First-principles data

C3Si5 (space group R3m) by HSE06 => cell volume per atom 12.3 Å³/atom
L12 Al3Ti, -0.5% biaxial strain in the (001) plane by HSE03 => cell volume per atom 15.4 Å³/atom
Si7Sn (space group R3m), -1% biaxial strain in the (0001) plane by PBEsol => cell volume per atom 21.2 Å³/atom
cubic BaMoO3, -1% uniaxial strain along [111] by r²SCAN => cell volume per atom 13.1 Å³/atom
CaMgAu2 (space group C2/m) by PET-OMat-S (machine-learned potential) => cell volume per atom 22.3 Å³/atom
Mg2Nb2S7 (space group C2/m) by HSE06 => cell volume per atom 24.8 Å³/atom
MoW5Co2 (space group P-4m2) by r²SCAN => cell volume per atom 14.7 Å³/atom
L10 AuCu (space group P4/mmm), -0.8% uniaxial strain along [001] by HSE06 => cell volume per atom 14.8 Å³/atom [experiment: unstrained AuCu (P4/mmm): volume = 14.39 Å³/atom (diffraction)]